Simulation summary

When orthorhombic Ge4 Ti1 V1 (space group No. 22) (-1.6% [100] uniaxial strain) is calculated with PET-MAD-S 1.6 (machine-learned potential), the strain-induced change in total energy is 2.032 meV per atom and the σ_uniaxial (tensile > 0) is -2.824 GPa.

We ran r2SCAN meta-GGA on a 2D sheet of zinc dichloride and found that its ΔE_f is -1.31 eV atom⁻¹.

In experiments on MoO3 (orthorhombic alpha-MoO3, Pnma), the smallest direct gap is 3.2 eV (nanostructure, diffuse reflectance spectroscopy). We ran HSE06@PBE on MoO3 (space group Pna21) (+1.5% shear strain between [001] and [010]) and found that its calculated minimum direct band gap is 3.235 eV.

When LuAuGe (space group P63mc) (+1% uniaxial strain along [0001], other dimensions held) is calculated with DFT (PBEsol) (remark: doubtful), the density of states N(E) averaged over approximately E_F ± 0.2 eV is 0.155 states/eV per atom.

Experimentally, unstrained SiC (2H, P63mc) has a band gap of 3.33 eV (indirect, exciton gap). We ran GW (G₀W₀@PBEsol) on 2H-carborundum (space group No. 186) (ε_biax = +0.75% in the (10-10) plane) and found that its calculated E_gap is 3.07 eV.

When trigonal Al2 In1 P3 (space group No. 156) is calculated with GLLB-SC, the electron band mass is 0.37 m_e.

When orthorhombic ordered SrHf0.5Ti0.5O3 (space group No. 25) is calculated with DFT (PBE) (remark: doubtful: it includes the strain energy of another functional's geometry), the ΔE_f is -3.18 eV atom⁻¹.

We ran GFN1-xTB (tight binding) on tetragonal ordered Ge0.1Si0.9 (space group No. 82) (ε_biax = -0.8% in the (001) plane) and found that its calculated E_gap is 0.44 eV.

Experiment gives ZnV2O6 (C2) a volume of 11.07 Å³/atom (diffraction). When brannerite-type zinc metavanadate is calculated with r2SCAN meta-GGA, the volume is 11.0 Å³/atom.

Experiment gives KTaO3 (cubic perovskite, Pm-3m) a density of 7.022 g/cm³ (calculated from crystal structure). When KTaO3 (space group Cmcm) is calculated with DFT (PBE), the density is 4.340 g/cm^3, the mean nearest-neighbor separation is 2.040 angstrom, the a-axis length is 7.805 angstrom, the b-axis length is 9.054 angstrom, the lattice parameter c is 5.805 angstrom and the ⟨d_NN⟩ (K site, 4-fold coordination) is 2.627 angstrom.

We ran MACE-MPA-0 (machine-learned potential) on PtNiAl3 (space group P3m1) (+1.6% uniaxial strain along [1-100]) and found that its volume is 15.2 Å³/atom.

We ran EAM (force field) on rhombohedral Mo2 Ni9 Ti1 (space group No. 160) (-0.5% [0001] uniaxial strain) and found that its strain-induced change in total energy is 0.238 meV per atom and its σ_uniaxial (tensile > 0) is -1.266 GPa.

When HfTiO4 (space group C2/m) is calculated with DFT (PBE), the volume is 13.4 Å³/atom.

In the lab, F4 Mn1 Na1 (P21/c) shows a = 5.736, b = 4.892, c = 5.748 Å (single crystal, single-crystal X-ray diffraction, on the paper's own axes). We ran DFT (PBE) on monoclinic F4 Mn1 Na1 (space group No. 14) (ε_biax = +3% in the (001) plane) and found that its a-axis length is 5.996 angstrom, its b-axis length is 5.148 angstrom, its lattice parameter c is 5.791 angstrom, its density is 3.028 g/cm^3, its mean nearest-neighbor separation is 1.942 angstrom and its shortest bond length from Mn to its first coordination sphere is 1.853 angstrom.

Measurements on CsGeI3 (Pm-3m) find a = 6.05 Å (cubic perovskite, 573 K). When cubic CsGeI3 (space group Pm-3m) is calculated with DFT (PBEsol), the density is 4.905 g/cm^3, the mean nearest-neighbor separation is 3.158 angstrom, the a-axis length is 5.833 angstrom and the ⟨d_NN⟩ (Cs site, 12-fold coordination) is 4.125 angstrom.

When tetragonal SrHfO3 (space group I4/mcm) (-0.8% biaxial strain in the (001) plane) is calculated with DFT (PBE), the volume is 13.7 Å³/atom.